Calculated properties

Q: What does r²SCAN+rVV10 give for ScIn [P4/mmm]?
A: The volume is 22.0 Å³ per atom.

Task: estimate the r2SCAN result for Ga27As25N2 [P1, no. 1].
Answer: volume 21.7 Å³ per atom

Task: estimate the r2SCAN result for K24Ag7InF48 [P-1, no. 2].
Answer: volume 16.5 Å³ per atom

Task: estimate the r2SCAN result for Ta2MoOs [Fm-3m].
Answer: volume 16.2 Å³ per atom

Task: estimate the r²SCAN+rVV10 result for Na5UO2(HSO4)(SO4)3·H2O [P-1, no. 2].
Answer: volume 12.0 Å³ per atom
When it is measured, the volume is 12.53 Å³/atom (293 K, diffraction).

Q: What does r²SCANh give for sillenite-type Bi12GeO20?
A: The volume is 15.9 Å³ per atom.
When it is measured, the volume is 15.82 Å³/atom (diffraction).

Task: estimate the HSE06 result for silver vanadium phosphorus oxide [C2/m, no. 12].
Answer: volume 12.7 Å³ per atom
Experimentally, it has a volume of 12.33 Å³/atom (diffraction).

Q: What does r2SCAN give for SmCo9Si4 [I4/mcm]?
A: The volume is 12.2 Å³ per atom.
Experiment gives it a volume of 12.45 Å³/atom (diffraction).